First-principles data

Ti2CTe2 in I4/mmm, 2D form, 2-layer slab; r²SCAN+rVV10; work function φ 4.65 eV
tantalum monoboride, thin film exposing the (001) face, thickness ≈ 8 Å; BLYP; work function φ 3.40 eV
body-centered tetragonal indium(100) surface, 15.4 Å thick; GGA-PBEsol; work function φ 3.95 eV [measured: In (tetragonal, I4/mmm): work function 4.12 eV]
Ti3HfCN3(11-20) surface in R3m, 6.2 Å thick; r2SCAN meta-GGA; work function φ 3.35 eV
RhPb2(101) surface in I4/mcm, 4.4 Å thick; RPBE; work function φ 3.71 eV
NbMo2 in P-3m1, (0001) surface, 11.2 Å film; GGA-PBE; work function φ 3.88 eV
TiMo2 in P21/m, (010) surface, 6.6 Å film; GGA-PBE; work function φ 4.22 eV
carbon in R-3m, 2D form, 5-layer slab; DFT-LDA; work function φ 4.67 eV [measured: C (graphene, P63/mmc): work function 4.5 eV (monolayer, UPS)]
white tin (tin), (100) slab, 11.9 Å thick; DFT-LDA; work function φ 4.45 eV [measured: work function 4.4 eV ((100) face)]
HfPtSi(010) surface in Pnma, 3.9 Å thick; GGA-PBEsol; work function φ 4.49 eV
titanium monosilicide(100) surface in Cmmm, 9.1 Å thick; GGA-PBE; work function φ 3.89 eV
ScNbB2 in Pmn21, (100) surface, 7.9 Å film; GGA-PBE; work function φ 3.50 eV
Sr2AgO4(001) surface in I4/mmm, 6.2 Å thick; GGA-PBE; work function φ 4.08 eV
AgPAsI(110) surface in Pmm2, 8.2 Å thick; GGA-PBEsol; work function φ 5.18 eV
PdNiGeSi(010) surface in P21/m, 5.1 Å thick; GGA-PBE; work function φ 4.46 eV
MnCoPtNi, thin film exposing the (110) face, ≈8-Å-thick layer with the outermost Mn substituted by Cu, indices in the ordered crystal's lattice basis; AM05; work function φ 4.90 eV